[LAK] ordered Ge0.875Sn0.125 (P3m1, trigonal), Bi on the Sn site, 1 in 4 (remark: doubtful: it includes the strain energy of another functional's geometry): energy of substitution = 0.90 eV
[PBE+D3(BJ)] GaSe (P-6m2, hexagonal): volume = 24.4 A^3/atom [measured: volume = 24.14 Å³/atom (diffraction)]
[LDA+U] ordered Hf0.5Ti0.5O2(001) slab (P2_1, monoclinic), 10.2 Å film: electron affinity (EA) = 1.47 eV
[hybrid DFT (HSE06)] corderoite (Hg3S2Cl2) (I213), As substituting for S, 1 in 8: theoretical gap between the highest occupied and lowest unoccupied levels = 1.352 eV, M_tot per cell = 1 Bohr magnetons, largest local spin magnetic moment μ_spin = 0.322 Bohr magnetons
[PBE0@PBE] PbCdS2(10-10) slab (R-3m, rhombohedral), 6.9 Å film: theoretical smallest direct gap = 2.718 eV
[DFT-PBEsol] CdBiS2Br (C2/m, monoclinic): volume = 24.3 A^3/atom [measured: volume = 24.94 Å³/atom (293 K, diffraction)]
[DFT-PBE] Be3Zn3S4Se2 (Cm), (010) surface, 5.6 Å film: theoretical smallest direct gap = 2.357 eV
[DFT-PBEsol] ordered RbSn2Cl2.5Br2.5 (Cm, monoclinic) (remark: doubtful): orientationally averaged effective hole mass (harmonic average) = 1.950 m_e